Computed values

DFT (PBEsol) predicts that MgCa4O5 [I4/m] (remark: without LO-TO splitting) has a top zone-centre optical mode of 445 cm⁻¹.

DFT (r2SCAN) gives tetragonal Pt5Sn2 [P4/mmm] an enthalpy of formation of -0.39 eV atom⁻¹.

DFT (PBEsol) gives cubic RhRuScZr [F-43m] a V/N of 16.5 Å³/atom.

DFT (r2SCAN) predicts that alpha-germanium(II) telluride [R3m] (+3% uniaxial strain along [11-20]) has a theoretical lowest direct band-gap energy E_dir of 0.829 eV.

HSE06+D3(BJ) gives trigonal Pt2Se3Te [P3m1] (at 1 GPa) a V/N of 19.7 Å³/atom.

SCAN predicts that orthorhombic CMo2N3Nb2 [Pmm2] (on the lattice of Ta2Nb2CN3) has a theoretical bandgap energy of 0.00 eV.

DFT (LDA) predicts that cubic Fe2MnSi [Fm-3m] has a DOS within ~0.2 eV of E_F of 0.966 states/eV per atom, an average Fermi velocity of 1.400 10⁵ m/s, a spin polarization near the Fermi level of 98.08 % and a largest atomic spin magnetic moment of 2.680 μB.

DFT (LDA) predicts that tetragonal Hf4PtRh [P4/mmm] (remark: doubtful: it includes the strain energy of another functional's geometry) has an enthalpy of formation of -0.67 eV atom⁻¹.

DFT (PBEsol) gives rhombohedral Ag3CsK2Sb2 [R-3m] an average electron effective mass of 0.22 m_0.

DFT (PBEsol) predicts that cubic MnRhSnTi [F-43m] (on the lattice of TiMnCoSn) (remark: without LO-TO splitting) has a top zone-centre optical mode of 279 cm⁻¹.

DFT (r2SCAN) gives rhombohedral FeTi2V3 [R-3m] a DOS within ~0.2 eV of E_F of 0.869 states/eV per atom.

DFT (PBEsol) predicts that cubic BrHgIn [F-43m] has a theoretical bandgap energy of 0.28 eV.

GFN1-xTB (tight binding) gives hexagonal Co3Si [P6_3/mmc] (-2.4% uniaxial strain along [0001]) a strain energy of 5.631 meV per atom and a σ (uniaxial, tension positive) of -7.774 GPa.

PET-MAD-S 1.6 (machine-learned potential) predicts that tetragonal Al3LaSi [I4mm] has a V/N of 19.9 Å³/atom.

DFT (PBEsol) predicts that orthorhombic Ge4SiTi3 [Amm2] (on the lattice of Sn3SiGe4) has a DOS within ~0.2 eV of E_F of 0.869 states/eV per atom.

DFT (PBEsol) gives RhCo3Al4 [P4/mmm] an enthalpy of formation of -0.73 eV atom⁻¹.

hybrid DFT (HSE06) predicts that orthorhombic InZr5 [Cmmm] (remark: doubtful: the average over energy may be far from the value at the Fermi level itself, and can even change the other way) has a DOS within ~0.2 eV of E_F of 0.943 states/eV per atom.

In the lab, GaLi2 (Cmcm) shows a = 4.562, b = 9.542, c = 4.364 Å (diffraction, on the paper's own axes). DFT (r2SCAN) gives orthorhombic GaLi2 [Cmcm] (+1% uniaxial strain along [010]) a lattice parameter along the a axis of 4.507 angstrom, a lattice parameter b of 9.476 angstrom, a unit-cell parameter c of 4.310 angstrom, a density ρ of 3.017 g/cm³, an avg. NN distance r_NN of 2.639 angstrom and a d_min(Ga–first shell) of 2.587 angstrom.

DFT (LDA) predicts that monoclinic AsBi2Se2 [C2/m] has an enthalpy of formation of -0.18 eV atom⁻¹.

DFT (r2SCAN) gives BeSnPAs [I212121] a bulk modulus B_0 of 74 GPa.

HISS+SOC gives orthorhombic MgSc2Ti [Cmmm] a V/N of 22.3 Å³/atom.

PET-MAD-S 1.6 (machine-learned potential) predicts that Mg2Cd3SeTe4 [R3m] (+2.4% biaxial strain in the (10-10) plane) (remark: without LO-TO splitting) has a top zone-centre optical mode of 295 cm⁻¹.

DFT (LDA) predicts that V2Ir3 [I4/mmm] has an enthalpy of formation of -0.24 eV atom⁻¹.

DFT (PBEsol) gives CaIrCu [Imma] a frequency of the lowest Γ-point optical mode (negative values denote imaginary frequencies) of 97.06 cm⁻¹, an EPC constant λ of 0.657 and a mean free path l_e of conduction electrons at 300 K of 3.532 nm.